SrCuH$_{3}$ (Cmc2$_{1}$) by mBEEF => V/N 13 Å^3/atom
cubic perovskite CsMgCl$_{3}$, at 4 GPa by PBEsol => V/N 23 Å^3/atom
Fe3Se4 (Fd-3m), at 5 GPa by PBEsol (remark: doubtful) => V/N 16 Å^3/atom [expt.: Fe3Se4 (C2/m) at ambient pressure: volume = 17.70 Å³/atom (diffraction)]
beta-SrCN2 (R-3m) by PET-MAD-S 1.6 (machine-learned potential) => V/N 17 Å^3/atom [expt.: volume = 17.12 Å³/atom (293 K, diffraction)]